DFT results

We ran evGW0@PBEsol on inverse perovskite Ba3GeO (space group Pnma) (+1.2% shear deformation between [001] and [100]) and found that its calculated band gap is 0.4 eV. In the lab, Ba3GeO (Pnma) shows an optical gap of 0.58 eV (at an unstated temperature, by diffuse reflectance, on a polycrystal).